Calculated properties

BiAsS4 [I4_1/a] by SevenNet-l3i5 (machine-learned potential) -> volume 23.3 Å³ per atom
GaVS4 [Cmmm] by DFT (PBEsol) -> volume 18.3 Å³ per atom
Cd3Zn3S5Se [Pmm2], at 4 GPa by DFT (PBEsol) -> volume 17.5 Å³ per atom
SnMoS4 [P-6m2], (0001) in-plane biaxial strain of +2.4% by r²SCAN+rVV10 -> volume 20.9 Å³ per atom
TiMo3N4 [P-6m2], +1.6% uniaxial deformation along [11-20] by MS2 -> volume 10.0 Å³ per atom
HfCo6Ge3Si3 [P-6m2] by DFT (PBEsol) -> volume 12.3 Å³ per atom
ZrTi2O6 [C2], (100) in-plane biaxial strain of +1.5% by DFT (PBEsol) -> volume 21.5 Å³ per atom
ordered Hf0.25Ti0.75O2 [Cmmm], (010) in-plane biaxial strain of +3% by PET-OMat-S (machine-learned potential) -> volume 11.8 Å³ per atom
α-titanium by SCAN -> volume 17.2 Å³ per atom; vs experiment: volume 17.66 Å³/atom (diffraction)
PtPdNi2Si4 [Pm] by MACE-MPA-0 (machine-learned potential) -> volume 13.6 Å³ per atom
rock-salt hafnium(IV) carbide [Fm-3m] by WC -> volume 12.3 Å³ per atom
ordered W0.5Mo0.5S2 [Pm] by PBE+D3(BJ) -> volume 17.3 Å³ per atom
MgLaYO4 [I4mm] by DFT (PBE) -> volume 13.0 Å³ per atom
body-centered cubic aluminium by DFT (PBEsol) -> volume 16.6 Å³ per atom; vs experiment: Al (Fm-3m): volume 16.41 Å³/atom (diffraction)
In2Ga2PSbAs2 [C2], +0.5% uniaxial deformation along [010] by SevenNet-0+D3(BJ) (machine-learned potential) -> volume 26.1 Å³ per atom
Cs2LiInCl6 [R-3m] by DFT (PBEsol) -> volume 27.4 Å³ per atom; vs experiment: volume 28.02 Å³/atom (diffraction)
15R-SiC [R3m] by r2SCAN meta-GGA -> volume 10.3 Å³ per atom; vs experiment: SiC (P3m1): volume 10.34 Å³/atom (diffraction)
PbSnS2 [Cm], (010) in-plane biaxial strain of -4.5% by DFT (PBE) -> volume 24.9 Å³ per atom
InTe2 [P-3m1], (001) in-plane biaxial strain of +2% by PET-MAD-S 1.6 (machine-learned potential) -> volume 31.4 Å³ per atom
Sn2CdZnO4 [P4/mmm] by DFT (PBEsol) -> volume 13.8 Å³ per atom
CSi5 [P3m1] by DFT (PBE) -> volume 17.1 Å³ per atom
Ta3Nb4P7 [C2/m] by DFT (PBE) -> volume 16.2 Å³ per atom
ReSSe [R3m] by optB88-vdW -> volume 19.3 Å³ per atom
ordered Sn0.25Si0.75O2 [C2], at 6 GPa by MACE-MPA-0 (machine-learned potential) -> volume 12.8 Å³ per atom